CdHgZn6S8 (space group P3m1, no. 156) by PET-OMAD-S (machine-learned potential) (remark: without LO-TO splitting) → highest Γ-point phonon frequency 341 cm^-1
Ge7C (space group P3m1, no. 156) by PET-OMAD-S (machine-learned potential) (remark: without LO-TO splitting) → highest Γ-point phonon frequency 610 cm^-1
PtSSe (space group P-6m2, no. 187) by PBE+D3(BJ) (remark: without LO-TO splitting) → highest Γ-point phonon frequency 294 cm^-1
rock-salt CsF (space group Fm-3m), +3% biaxial strain in the (001) plane, other dimensions held by DFT (PBEsol) (remark: without LO-TO splitting) → highest Γ-point phonon frequency 115 cm^-1 [lab value: CsF (Fm-3m): highest zone-centre phonon 127 cm⁻¹ (film, far-infrared transmission)]